DFT results

We ran DFT-LDA on Co$_{2}$PtNiGe$_{8}$ (C2/m) ((001) biaxial strain, ε = +1.6%) and found that its calculated VBM–CBM gap is 0.0 eV. When PbFCl-type SrFCl (+1.5% uniaxial strain parallel to [100]) is calculated with DFT (PBEsol), the static relative permittivity is 9. Measurements on unstrained SrFCl (P4/nmm) find a static permittivity of 7 (along c). When NdOBr (Cmme) (+0.75% uniaxial strain parallel to [100]) is calculated with MACE-MPA-0 (machine-learned potential), the strain energy per atom is 0.378 meV atom⁻¹ and the σ (uniaxial, tension positive) is 0.782 GPa. We ran DFT (PBE) on Ta$_{2}$S$_{5}$ (Cmmm) (remark: without LO-TO splitting) and found that its top zone-centre optical mode is 399 cm-1. We ran DFT-LDA on SnHf2O6 (C2) and found that its calculated smallest valence-to-conduction band gap at the same k-point is 3.544 eV. When ScInGa$_{2}$O$_{6}$ (Cm) ((001) biaxial strain, ε = +2%) is calculated with DFT-LDA (remark: doubtful), the harmonic average of the effective mass of holes over crystal directions is 0.985 m₀. We ran PBE+D3(BJ) on VSnS$_{4}$ (C2/m) (+2.4% uniaxial strain parallel to [001]) and found that its near-Fermi-level density of states (DOS, window half-width ≈ 0.2 eV) is 0.463 states/eV per atom, its spin polarisation of the electronic states near the Fermi level is 50.24 %, its largest on-site spin moment is 0.733 μ_B, its strain energy per atom is 4.035 meV atom⁻¹ and its σ (uniaxial, tension positive) is 2.844 GPa. We ran DFT-LDA on TaHf$_{5}$CN$_{5}$ (P3m1) and found that its near-Fermi-level density of states (DOS, window half-width ≈ 0.4 eV) is 0.271 states/eV per atom. We ran MACE-MPA-0 (machine-learned potential) on AlH$_{3}$ (R-3c) ((0001) biaxial strain, ε = -2.4%) and found that its lowest zone-centre optic mode frequency (negative when imaginary) is 329.5 cm-1. When ScNbO$_{4}$ (P-4m2) (pressure: 4 GPa) is calculated with DFT-LDA (remark: doubtful), the electron band mass is 0.59 m₀. When ordered Na$_{0.5}$Li$_{0.5}$NbO$_{3}$ (R3) (+2% biaxial strain parallel to (11-20), zero out-of-plane strain) is calculated with DFT (PBEsol), the ⟨d$_{NN}$⟩ is 1.955 Å, the minimum first-shell distance around Nb is 1.876 Å and the distance from niobium to the furthest atom in its first coordination sphere is 2.184 Å. We ran DFT (PBE) on SnTeO$_{5}$ (Pnma) and found that its V/N is 19 Å^3/atom. When tungstenite (WS$_{2}$) (P6$_{3}$/mmc) is calculated with rVV10, the VRH shear modulus G is 39.03 GPa, the Hill-averaged Young's modulus is 96.24 GPa, the elastic stiffness constant C$_{11}$ is 226.6 GPa, the elastic stiffness constant C$_{12}$ is 53.18 GPa and the elastic stiffness constant C$_{13}$ is 12.89 GPa. When WS2 (P63/mmc) is measured, the Young's modulus is 302.4 GPa (monolayer). When ordered Sc$_{0.5}$In$_{0.5}$N (P4/mmm) (+3.6% uniaxial strain parallel to [110]) is calculated with PET-OMat-S (machine-learned potential) (remark: without LO-TO splitting), the top zone-centre optical mode is 521 cm-1. When Cs$_{2}$AuTiF$_{6}$ (Fm-3m) (pressure: 3 GPa) is calculated with PET-OMat-S (machine-learned potential), the V/N is 20 Å^3/atom. When SnPt$_{2}$S$_{6}$ (P-31m) (+2% biaxial strain parallel to (0001), zero out-of-plane strain) is calculated with PBE+D3(BJ), the calculated smallest valence-to-conduction band gap at the same k-point is 0.986 eV.